Computed values

Q: What does SevenNet-l3i5 (machine-learned potential) give for Ga1 Mg10 Tl1 (space group C2, #5) (-3% (001) biaxial strain)?
A: The strain energy is 4.947 meV per atom and the average of the two in-plane principal stresses (tension taken as positive) is -1.173 GPa.

Task: estimate the PBEsol result for Ge2 O6 Sn1 (space group C2/c, #15) (+1% (001) biaxial strain, out-of-plane dimension fixed).
Answer: lowest zone-center optical phonon frequency (negative if imaginary) 64.58 cm-1

Task: estimate the PET-OMat-S+D3(BJ) (machine-learned potential) result for N2 Si1 Zn1 (space group R3m, #160) (+2.4% (0001) biaxial strain).
Answer: strain energy 13.62 meV per atom and average of the two in-plane principal stresses (tension taken as positive) 8.424 GPa

Task: estimate the PBEsol result for Mn2 Ni1 O3 (space group P-3m1, #164) (uniaxial strain ε = -2.4% along [0001]).
Answer: average transverse strain 0.525 %

Q: What does PET-OMat-S (machine-learned potential) give for B1 Ga1 P2 (space group R3m, #160) (+0.8% (0001) biaxial strain)?
A: The strain energy is 1.350 meV per atom and the average of the two in-plane principal stresses (tension taken as positive) is 1.682 GPa.

Q: What does r2SCAN give for rock-salt ZnTe (space group Fm-3m) (remark: doubtful: it includes the strain energy of another functional's geometry)?
A: The heat of formation is -0.2 eV per atom.
Measurements on ZnTe (F-43m) find a formation enthalpy of -119.3 kJ/mol (298 K).

Q: What does PBE give for 8H-SiC (uniaxial strain ε = -0.5% along [1-100])?
A: The average volume per atom is 10 Å3/atom.
Experimentally, unstrained SiC (8-layer polytype, P63mc) has a volume of 10.34 Å³/atom (diffraction).

Q: What does PBEsol give for In2Ga3AlP6 (space group Cm)?
A: The average volume per atom is 22 Å3/atom.

Q: What does SevenNet-l3i5 (machine-learned potential) give for ordered BaZr0.5Ti0.5O3 (space group Fm-3m, #225)?
A: The average volume per atom is 14 Å3/atom.

Task: estimate the mBJ result for CaLa2TiO6 (space group R-3).
Answer: calculated Eg^dir 4.114 eV

Q: What does MACE-MPA-0 (machine-learned potential) give for Mg3 Sc3 Tl2 (space group Amm2, #38)?
A: The heat of formation is -0.1 eV per atom.

Task: estimate the PBEsol result for C1 N1 V2 (space group R-3m, #166).
Answer: crystallographic density Dx 6.147 g/cm³, mean nearest-neighbor separation 2.032 Å, unit cell dimension a 2.902 Å, unit cell dimension c 14.21 Å and mean distance between the vanadium site and the 6 closest atoms 2.053 Å